SiS2 (Pna21, orthorhombic) / PET-OMAD-S (machine-learned potential) / atomic volume: 21.6 Å^3/atom; vs experimental value: SiS2 (I-42d): volume = 21.34 Å³/atom (diffraction)
Ag2InAu2Sb (P-4m2, tetragonal) / SOGGA / formation enthalpy: 0.00 eV atom⁻¹
BeCsAs (C2/m, monoclinic) / PET-MAD-S 1.6 (machine-learned potential) / bulk modulus K: 25 GPa
Hf2V3Ni (R-3m) / HSE06 / formation enthalpy: -0.12 eV atom⁻¹
La2Ta3NbIr4 (C222) / SCAN / DOS within ~0.4 eV of E_F: 0.581 states/eV per atom
Mo4W5 (I4/mmm, tetragonal), at 10 gigapascals / r2SCAN / lowest q = 0 optical phonon frequency ν_opt (minus sign if imaginary): 125.9 cm^-1
Al2Ge (P-3m1, trigonal) / HSE06+D3(BJ) / atomic volume: 18.4 Å^3/atom
Na3KCs2F6 (C2, monoclinic) / HSE06+BSE / binding energy E_b of the lowest-energy direct exciton: 1.454 eV / E_opt (first bright exciton): 6.091 eV / n at 589 nm including e–h interaction: 1.524